Computed values

crystal & symmetry & system & method & result & lab value \\
\hline
ZrSiO & P4/nmm & - & PBE & density ρ 5.590 g/cm^3; mean distance to the closest neighbouring atom 2.252 Å; lattice constant a 3.313 Å; c-axis length 7.325 Å; mean distance between the oxygen site and the 5 closest atoms 2.373 Å & - \\
Mg2Ni & I4/mcm & - & LDA & density ρ 3.692 g/cm^3; mean distance to the closest neighbouring atom 2.594 Å; lattice constant a 6.093 Å; c-axis length 5.201 Å; minimum distance from Ni to any other atom 2.594 Å & Mg2Ni (Mg2Ni type, P6222): density = 3.46 g/cm³ \\
CaPd2ZrSn2 & R3m & - & PBE & density ρ 6.817 g/cm^3; mean distance to the closest neighbouring atom 2.767 Å; lattice constant a 4.614 Å; c-axis length 23.06 Å; mean distance between the palladium site and the 8 closest atoms 2.848 Å & - \\
rhombohedral barium titanium oxide & - & - & LDA & density ρ 6.223 g/cm^3; mean distance to the closest neighbouring atom 2.065 Å; lattice constant a 5.601 Å; c-axis length 6.871 Å; minimum distance from Ti to any other atom 1.893 Å & a = 5.654, c = 6.954 Å (diffraction); BaTiO3 (tetragonal, P4mm): density = 6.06 g/cm³ (single crystal, 299 K) \\
hexagonal diamond Sn & P63/mmc & - & PBEsol & density ρ 5.658 g/cm^3; mean distance to the closest neighbouring atom 2.825 Å; lattice constant a 4.612 Å; c-axis length 7.565 Å; mean distance between the tin site and the 4 closest atoms 2.828 Å & Sn (phase not stated): density = 7.3 g/cm³ (293 K, higher of two allotrope values) \\
CuBr2 & P4/mmm & - & PBE+D3(BJ) & density ρ 4.172 g/cm^3; mean distance to the closest neighbouring atom 2.398 Å; lattice constant a 4.797 Å; c-axis length 3.864 Å; mean distance between the bromine site and the 2 closest atoms 2.398 Å & CuBr2 (C2/m): density = 4.71 g/cm³ (293 K) \\
Co6PtMn & P4/mmm & - & PBEsol & density ρ 11.39 g/cm^3; mean distance to the closest neighbouring atom 2.461 Å; lattice constant a 3.532 Å; c-axis length 7.053 Å; mean distance between the manganese site and the 12 closest atoms 2.465 Å & - \\
Ti4Hf4CN7 & Amm2 & - & PBEsol & density ρ 9.953 g/cm^3; mean distance to the closest neighbouring atom 2.157 Å; lattice constant a 4.389 Å; b lattice parameter 8.786 Å; c-axis length 8.787 Å; mean distance between the hafnium site and the 6 closest atoms 2.204 Å & - \\
matlockite-type BaFBr & P4/nmm & - & r2SCAN & density ρ 5.144 g/cm^3; mean distance to the closest neighbouring atom 2.917 Å; lattice constant a 4.522 Å; mean distance between the bromine site and the 9 closest atoms 3.429 Å & density = 4.96 g/cm³ (tetragonal), a = 4.503, c = 7.435 Å (PbFCl type) \\
Ruddlesden–Popper Ba3Zr2O7 & - & - & PBEsol & density ρ 6.199 g/cm^3; mean distance to the closest neighbouring atom 2.248 Å; lattice constant a 4.181 Å; c-axis length 21.65 Å; average distance from the O site to the atoms in its nearest-neighbour shell 2.094 Å & - \\
MgZn2O3 & Cm & Cm order with 44% unlike pairs & PBEsol & density ρ 4.747 g/cm^3; mean distance to the closest neighbouring atom 1.969 Å; lattice constant a 11.77 Å; b lattice parameter 3.258 Å; c-axis length 7.639 Å; lattice parameter β (conventional cell) 104.1 deg & - \\
rock-salt potassium fluoride & - & +1% uniaxial strain along [001] & PBEsol & density ρ 2.561 g/cm^3; mean distance to the closest neighbouring atom 2.650 Å; minimum distance from K to its nearest neighbors 2.650 Å; longest center-to-vertex distance in the K coordination polyhedron 2.681 Å; mean lateral strain ε_lat -0.170 % & unstrained KF (cubic, Fm-3m): density = 2.48 g/cm³ (298 K) \\
MgCuGe2O4 & Pm & - & PBE & density ρ 3.698 g/cm^3; mean distance to the closest neighbouring atom 1.912 Å; lattice constant a 5.606 Å; b lattice parameter 3.202 Å; c-axis length 7.790 Å; lattice parameter β (conventional cell) 107.4 deg & - \\
CsAu2Cl3 & Cmcm & - & r2SCAN & density ρ 5.757 g/cm^3; mean distance to the closest neighbouring atom 2.672 Å; lattice constant a 9.642 Å; b lattice parameter 13.43 Å; c-axis length 5.642 Å; mean distance between the gold site and the 6 closest atoms 2.777 Å & - \\
Ge5C & I-4m2 & - & r2SCAN & density ρ 5.499 g/cm^3; mean distance to the closest neighbouring atom 2.271 Å; lattice constant a 3.750 Å; c-axis length 16.11 Å; mean distance between the carbon site and the 4 closest atoms 2.155 Å & - \\
Cd3In2O6 & R3m & - & PBEsol & density ρ 6.670 g/cm^3; mean distance to the closest neighbouring atom 2.165 Å; lattice constant a 3.560 Å; c-axis length 45.11 Å; average distance from the In site to the atoms in its nearest-neighbour shell 2.191 Å & - \\